## trigonal RbNaZn2Sb2 (P-3m1)
HSE06 results
average volume per atom: 29.9 Å³ per atom

## orthorhombic NbMoCo2 (Cmmm)
LAK results
average volume per atom: 13.8 Å³ per atom

## Au2SiSb (R3m)
r2SCAN-L results
average volume per atom: 21.3 Å³ per atom

## monoclinic Ba2Mn2Ni2Sb3As (C2)
HSE06 results
remark: doubtful
average volume per atom: 25.4 Å³ per atom

## InAl4PAs4 (R3m)
PBEsol results
average volume per atom: 23.3 Å³ per atom

## rhombohedral KAlSbH (R3m), ε_biax = -1% in the (0001) plane
WC results
average volume per atom: 25.3 Å³ per atom

## tetragonal Cu4MnSe4 (I-42m), at 4 GPa
PBEsol results
average volume per atom: 17.7 Å³ per atom

## rhombohedral CdAl4As4S (R3m)
r2SCAN results
average volume per atom: 23.3 Å³ per atom

## tetragonal Mg2NbZn3 (P4/mmm)
MACE-MPA-0 (machine-learned potential) results
remark: doubtful: it relaxed to a cell whose proportions differ from the given one's by over 8%
average volume per atom: 16.9 Å³ per atom

## trigonal In5GaP5As (P3m1), ε_biax = +2% in the (11-20) plane
PET-OMat-S (machine-learned potential) results
average volume per atom: 26.8 Å³ per atom

## hexagonal CaZnOS (P6_3mc), +0.75% uniaxial deformation along [11-20]
r2SCAN+D3(BJ) results
average volume per atom: 17.0 Å³ per atom

## In4GaP5 (I-4), -1.5% uniaxial strain along [100]
r2SCAN results
average volume per atom: 24.4 Å³ per atom

## tetragonal Ba3Fe2S6 (I4/mmm)
r2SCAN results
remark: not the ground state
average volume per atom: 25.5 Å³ per atom

## thortveitite-type Sc2Si2O7, ε_biax = +1.5% in the (100) plane
r2SCAN results
average volume per atom: 11.7 Å³ per atom
experimental value: unstrained Sc2Si2O7 (C2/m): volume = 11.47 Å³/atom (diffraction)

## CoAuCu (P3m1), +1% biaxial strain in the (11-20) plane
r2SCAN results
average volume per atom: 13.9 Å³ per atom

## tetragonal AgAuGa2Se4 (I-4)
HSE06 results
average volume per atom: 24.9 Å³ per atom